When a neutral As antisite on the In site (site 2 of 2) in InGaAs<sub>2</sub> (R3m) (32-atom host supercell, chemical potentials taken from the elemental phases) is calculated with PET-OMat-S (machine-learned potential), the formation energy is 1.31 eV. When the (110) surface of TiTaO4 (I41md) (9.5 Å film) is calculated with PBEsol, the mean nearest-neighbour distance is 1.900 angstrom, the slab thickness d between the centres of the outermost atoms is 9.027 angstrom and the smallest interatomic separation is 1.820 angstrom. We ran PET-MAD-S 1.6 (machine-learned potential) on InGaB2Sb4 (Cm) and found that its bulk modulus B<sub>0</sub> is 62 GPa. We ran PET-OMat-S (machine-learned potential) on Nb5Te4 (I4/m) and found that its E<sub>form</sub> is -0.37 eV atom⁻¹. We ran PBE on a neutral Ta antisite on the W site in TaNb<sub>2</sub>W<sub>4</sub>Al (P4/mmm) (32-atom host supercell, chemical potentials taken from the elemental phases) and found that its formation energy is -0.18 eV. We ran r²SCAN on a (100)-oriented surface of Ni<sub>3</sub>Sn (Pmmn) (10.5 Å slab) and found that its work function φ is 4.80 eV. We ran AM05 on a (001)-oriented surface of open-framework Si (Si24) (6.4 Å slab, dangling bonds saturated with H) and found that its theoretical direct band gap is 0.734 eV. Measurements on bulk Si (Cmcm) find a smallest direct gap of 1.51 eV (single crystal, optical absorption). When a Sb atom occupying a Si lattice site in SiO<sub>2</sub> (P6<sub>3</sub>22) (25% Sb doping) is calculated with rSCAN, the total magnetic moment per cell is 1 μB and the maximum spin magnetic moment on a single atom is 0.217 μB.